First-principles data

With HSE, we obtain for GaCdSbTe [No. 160] a calculated smallest direct gap of 0.60 eV.
With HSE, we obtain for InZnAsSe [No. 160] a calculated smallest direct gap of 1.03 eV.
Calculations on W2BiKO8 [No. 15] with HSE yield a calculated smallest direct gap of 3.95 eV.
Calculations on Sb2SiTe4 [R-3m] with HSE yield a calculated smallest direct gap of 0.44 eV.
With HSE, we obtain for 2H-NiBaO3 a calculated smallest direct gap of 3.25 eV.
Calculations on rhombohedral FeLaO3 [No. 167] with r2SCAN+U yield a calculated smallest direct gap of 2.76 eV and a calculated band-gap energy (incl. SOC) of 2.76 eV.
Calculations on AlNaRb2O3 [No. 2] with HSE yield a calculated smallest direct gap of 4.39 eV.
Calculations on V2Tl4O7 [No. 164] with r²SCAN yield a calculated smallest direct gap of 2.73 eV.
With HSE, we obtain for CdNaRbO2 [No. 12] a calculated smallest direct gap of 2.55 eV.
With HSE, we obtain for AlBiTeO6 [No. 149] a calculated smallest direct gap of 4.01 eV.
With HSE, we obtain for SnF3 [Fm-3m] a calculated smallest direct gap of 4.70 eV.
With HSE, we obtain for MgLiSbO4 [No. 74] a calculated smallest direct gap of 4.68 eV.
With HSE, we obtain for SrAs2S4 [No. 1] a calculated smallest direct gap of 2.25 eV.
Calculations on ordered MgSe0.5S0.5 [No. 160] with HSE yield a calculated smallest direct gap of 3.73 eV.
Experiment gives BaSF (C2/m) a band gap of 2.7 eV (optical reflectance). With HSE, we obtain for BaSF [No. 12] a calculated smallest direct gap of 3.68 eV.
With HSE, we obtain for Sr2Ca2Sb2O [I4/mmm] a calculated smallest direct gap of 1.56 eV.
Calculations on BaTl2O2 [No. 166] with HSE yield a calculated smallest direct gap of 2.70 eV.
With HSE, we obtain for Bi2Sr3O6 [No. 139] a calculated smallest direct gap of 1.56 eV.
Calculations on MgTi2(PO4)3 [R-3c] with HSE yield a calculated smallest direct gap of 0.48 eV, a density of 3.08 g cm⁻³ and an energy above the lowest-energy combination of other phases of 8 meV atom⁻¹.
Calculations on Sn2InNa [No. 19] with HSE yield a calculated smallest direct gap of 0.76 eV and a calculated band-gap energy (incl. SOC) of 0.40 eV.
With HSE, we obtain for ordered W0.25Mo0.75Se2 [No. 187] a calculated smallest direct gap of 1.69 eV.
With HSE, we obtain for sillenite ZrBi12O20 a calculated smallest direct gap of 3.85 eV.
Calculations on TlAlO2 [Fd-3m] with HSE yield a calculated smallest direct gap of 3.71 eV.
With HSE, we obtain for Nd5Co2O12 [C2/m] (remark: 4f levels left out) a calculated smallest direct gap of 1.95 eV.
With HSE, we obtain for monoclinic FeAsO4 [P21/c] a calculated smallest direct gap of 4.17 eV.
Calculations on CdGa2SiAs4 [I-42m] with HSE yield a calculated smallest direct gap of 1.17 eV.
With HSE, we obtain for AlSr3As3 [No. 64] a calculated smallest direct gap of 1.59 eV and a calculated band-gap energy (incl. SOC) of 1.52 eV.
Calculations on Al2Ba3P4 [No. 62] with HSE yield a calculated smallest direct gap of 2.02 eV.
Calculations on LiNH7B [No. 19] with HSE yield a calculated smallest direct gap of 7.35 eV.
Experiment gives Cr2CuO4 (I41/amd) a density of 5.4 g/cm³ (tetragonal spinel). Calculations on tetragonal Cr2CuO4 [No. 141] with HSE06+D3 yield a calculated smallest direct gap of 2.30 eV, a density of 5.58 g cm⁻³ and an energy above the lowest-energy combination of other phases of -2 meV atom⁻¹.
Calculations on MnFeO5P [No. 62] with HSE yield a calculated smallest direct gap of 2.14 eV.
With HSE, we obtain for MgSrF4 [No. 15] a calculated smallest direct gap of 8.88 eV.